Calculated properties

formula	symmetry	case	theory	calculated Eg [eV]	experiment
InAlP2	P-4m2	+1% biaxial strain in the (001) plane	GW (G0W0 from r2SCAN)	2.45	Al0.5In0.5P (alloy, F-43m): smallest direct gap = 2.69 eV (film, 5 K)
FeAuF6	R-3	-	HSE06	2.58	-
BaSrNiGa	R3m	under 2 GPa pressure	HSE06	0.00	-
ZnCd2Al2Se6	P1	-	HSE06	2.52	-
AgBS2	Cc	under 4 GPa pressure	PBEsol	0.97	-
BaLaV2O5	P4/mmm	-	HSE06	0.00	-
ordered Hg0.5Zn0.5S	Cm	-	PBEsol	0.48	-
Mg2AgGaSe4	I-42m	strained +2.25% in shear between [100] and [001]	mBJ	2.55	-
Cs2Rb2OIBr	I4mm	-	DD-RSH-CAM	4.16	-
Au2BrI	P-421m	+0.5% uniaxial strain along [110]	GW (G0W0 from HSE06)	2.57	-
SrAg2Se2	I4/mmm	on the lattice of SrAg2Te2	r2SCAN	0.53	-
CaCN2	R-3m	-	DSH	6.09	-